Computed values

Mg4Hg2CdF12 in P-31m / HSE06 hybrid DFT / theoretical band gap 4.36 eV
Cu6PS5Br in R3c / HSE06 hybrid DFT / theoretical band gap 2.09 eV [experimental value: Cu6PS5Br (F-43m): band gap = 2.2 eV (powder, UV-vis-NIR diffuse reflectance)]
In2LiAsSe2 in I-4m2 / HSE06 hybrid DFT / theoretical band gap 1.46 eV
KAgH2 in I4/mcm / DD-RSH-CAM with spin-orbit coupling / theoretical band gap 1.89 eV
TaHfCo2Te2 in R3m / r²SCAN+rVV10 / formation energy -0.31 eV/atom
Cd2Ba3O3S2 in R3m / HSE06 hybrid DFT / theoretical least direct gap 3.17 eV
RhAu2AgO4 in C2/m / GGA-PBEsol / density 10.04 g/cm³ / states at Fermi level 0.59 per eV per atom
LiCaP in P-62m / GGA-PBE / volume 19.4 Å³/atom
LiMgBN2 in R3m / r2SCAN meta-GGA / theoretical band gap 3.11 eV
Ga2Ca3N4 in C2/c / r2SCAN meta-GGA / volume 13.6 Å³/atom
lithium oxalate in P2_1/c / r²SCAN+rVV10 / shear modulus 34 GPa / Young's modulus 84 GPa
La4Cu2O4S3 in I4/mmm / r²SCAN+rVV10 / theoretical band gap 2.07 eV
Na4TeO5 in I4 / HSE06 hybrid DFT / theoretical band gap 3.56 eV
barium metaniobate in Pbam / HSE06 hybrid DFT / theoretical least direct gap 4.63 eV [experimental value: BaNb2O6 (C2221): band gap = 3.84 eV (powder, diffuse reflectance)]
Ag2GeS3 in Cmc2_1 / r2SCAN meta-GGA / electronic permittivity by r2SCAN 7.19
AlReGe in P4/nmm / r2SCAN meta-GGA / bulk modulus 204 GPa
otavite (CdCO3) in R-3c / r²SCAN+rVV10 / density 5.05 g/cm³ / energy above competing phases -191 meV/atom / cohesive energy 5.06 eV/atom [experimental value: density = 4.96 g/cm³ (otavite, calcite type, specific gravity)]
KCoO2 in C2/c / r²SCAN+U / theoretical least direct gap 2.07 eV
Fe2Lu3Si3 in Cmcm, double counting: fixed, kelvin: 600 / PBEsol+DMFT at 600 K with a fixed double counting / magnetic ions' share of the states at the poorer edge of the gap by DMFT, taken as 0 if there is no gap or a wide band sets it 0.0 %
CuAgK2O4 in Pmmm / r²SCAN+rVV10 / magnetic moment 0.00 μB/atom
MnCuB2O8 in C2 / GGA-PBE / formation energy -1.44 eV/atom
Li2TiO3 in Cmc21 / r2SCAN meta-GGA / density 2.76 g/cm³ / cohesive energy 5.53 eV/atom [experimental value: Li2TiO3 (C2/c): density = 3.42 g/cm³]
Ru5Si3 in Pbam / r2SCAN meta-GGA / density 9.52 g/cm³ / energy above competing phases 38 meV/atom / cohesive energy 6.14 eV/atom / states at Fermi level 0.66 per eV per atom
ThPdAl in P-62m / r2SCAN meta-GGA / volume 21.4 Å³/atom
Zn4LiAs3 in R-3m / GGA-PBE / formation energy -0.26 eV/atom
Co5S4 in P-43m / r2SCAN meta-GGA / magnetic moment 0.78 μB/atom
cubic antiperovskite BiBa3N / GGA-PBE / formation energy -0.77 eV/atom
Mn4CsAs3 in P4/mmm / r²SCAN+rVV10 / largest atomic moment 3.96 μB / magnetisation 0.00 T / lead of parallel spins over the best other order -393 meV per magnetic atom
Al3Co2La in P6/mmm / r2SCAN meta-GGA / density 5.53 g/cm³ / cohesive energy 4.38 eV/atom / states at Fermi level 0.50 per eV per atom
SrTc2O6 in P-31m / r2SCAN meta-GGA / formation energy -2.01 eV/atom
Li3NaTe2 in Pmn2_1 / HSE06 hybrid DFT / theoretical least direct gap 3.35 eV
ZrIrP in F-43m / r2SCAN meta-GGA / volume 18.1 Å³/atom